First-principles data

* Dy2FeAsO7 (space group Imma): r²SCAN+U incompressibility 203 GPa
* Ca3Ir2Ge2 (space group Pbcm): r²SCAN incompressibility 80 GPa
* ordered Mg0.75Hg0.25Te (space group R3m): r²SCAN+rVV10 incompressibility 40 GPa
* CaY2Ga6 (space group P6/mmm): r²SCAN incompressibility 72 GPa
* Pd3Cu (space group I4/mmm): r²SCAN incompressibility 178 GPa
* As5Se8 (space group F-43m): r²SCAN+rVV10 incompressibility 38 GPa
* Cr3VO6 (space group R3): r²SCAN+U incompressibility 231 GPa
* zinc orthotitanate (Zn2TiO4) (space group I-42d): r²SCAN incompressibility 127 GPa [experiment: Zn2TiO4 (alloy, Fd-3m): bulk modulus = 162 GPa (synchrotron XRD in a diamond-anvil cell)]
* Ta5Ga2Ge (space group I4/mcm): r²SCAN incompressibility 200 GPa
* Pd3Se8 (space group R-3): r²SCAN incompressibility 62 GPa
* Mn2SiS4 olivine: r²SCAN incompressibility 61 GPa
* La4Co3O9 (space group Pnma): r²SCAN incompressibility 134 GPa
* Y7ScO12 (space group C2/c): r²SCAN+rVV10 incompressibility 154 GPa
* chalcopyrite cadmium silicon arsenide: r²SCAN incompressibility 68 GPa
* ordered Bi2Se0.5S2.5 (space group C2/m): r²SCAN+rVV10 incompressibility 33 GPa
* D019 WIr3 (space group P6_3/mmc): r²SCAN incompressibility 382 GPa